Rb₂TiP₂ (Ibam, orthorhombic) by r²SCAN+rVV10 (remark: without LO-TO splitting) → top optical phonon 424 cm-1
K-dawsonite (KAl(CO₃)(OH)₂) by r²SCAN (remark: without LO-TO splitting) → top optical phonon 3573 cm-1
TaO(PO₄) (Pnma, orthorhombic) by r²SCAN (remark: has imaginary modes; without LO-TO splitting) → top optical phonon 1240 cm-1
AgMoF₆ (P-1, triclinic) by r²SCAN+U (remark: without LO-TO splitting) → top optical phonon 653 cm-1
MgAl(HPO₄)(PO₄)·2H₂O (P2₁, monoclinic) by r²SCAN (remark: without LO-TO splitting) → top optical phonon 3754 cm-1
BaTiO₃ (C2/c, monoclinic) by r²SCAN (remark: without LO-TO splitting) → top optical phonon 768 cm-1; vs lab value: BaTiO3 (P4mm): highest zone-centre phonon 515 cm⁻¹ (single crystal, Raman)
K₂Al₂Si₃O₁₀ (Fdd2, orthorhombic) by r²SCAN (remark: without LO-TO splitting) → top optical phonon 1111 cm-1
CaBiO₂F (P2₁/m, monoclinic) by r²SCAN (remark: without LO-TO splitting) → top optical phonon 640 cm-1
columbite-type MgV₂O₆ (Pbcn, orthorhombic) by r²SCAN (remark: without LO-TO splitting) → top optical phonon 957 cm-1; vs lab value: MgV2O6 (C2/m): highest zone-centre phonon 925 cm⁻¹ (powder, Raman)
C₂H₅CdN₃O₅S (P-1, triclinic) by r²SCAN+rVV10 (remark: without LO-TO splitting) → top optical phonon 3490 cm-1
BaV₃(BO₃)₄ (P1, triclinic) by PBEsol+U (remark: without LO-TO splitting) → top optical phonon 1330 cm-1
Ba₂HfO₄ (Pbam, orthorhombic) by r²SCAN (remark: has imaginary modes; without LO-TO splitting) → top optical phonon 625 cm-1
FrCaBO₃ (P2₁3, cubic) by r²SCAN (remark: without LO-TO splitting) → top optical phonon 1245 cm-1
cubic YOF (F-43m, cubic) by r²SCAN (remark: without LO-TO splitting) → top optical phonon 434 cm-1
Mn3ClF5 (Cmmm) by r²SCAN+U (remark: has imaginary modes; without LO-TO splitting) → top optical phonon 455 cm-1
Co₃O₂F₄ (P2₁/c, monoclinic) by r²SCAN+U (remark: without LO-TO splitting) → top optical phonon 757 cm-1
MnTiO₃ (Cmcm, orthorhombic) by r²SCAN+U (remark: without LO-TO splitting) → top optical phonon 914 cm-1; vs lab value: MnTiO3 (ilmenite, R-3): highest zone-centre phonon 684 cm⁻¹ (ceramic, 300 K, Raman spectroscopy)
HoWB₄ (Pbam, orthorhombic) by r²SCAN (remark: without LO-TO splitting) → top optical phonon 892 cm-1
elpasolite Rb₂KYF₆ (Fm-3m, cubic) by r²SCAN (remark: has imaginary modes; without LO-TO splitting) → top optical phonon 506 cm-1
ErPdTl (P-62m) by r²SCAN (remark: without LO-TO splitting) → top optical phonon 144 cm-1
SrRuO₃ (C222₁, orthorhombic) by PBEsol+U (remark: has imaginary modes; without LO-TO splitting) → top optical phonon 707 cm-1
Al₂CO (P-4m2, tetragonal) by r²SCAN (remark: without LO-TO splitting) → top optical phonon 812 cm-1
C₁₄H₁₄CdN₄S₂ (P2₁/c, monoclinic) by r²SCAN+rVV10 (remark: without LO-TO splitting) → top optical phonon 3186 cm-1
MFM-300(V(IV)) (C₁₆H₆O₁₀V₂) by r²SCAN+U+rVV10 (remark: has imaginary modes; without LO-TO splitting) → top optical phonon 3209 cm-1